First-principles data

strontium yttrium tantalum oxide (Sr2YTaO6) (space group R-3, #148) was studied in DFT-r2SCAN, where its mean atomic volume equals 14.2 Å³ per atom. When Sr2YTaO6 (P21/c) is measured, the volume is 14.04 Å³/atom (293 K, diffraction). rubidium palladium sulfide (Rb2PdS3) (space group C2/c, #15) was studied in optB86b-vdW, where its mean atomic volume equals 27.5 Å³ per atom.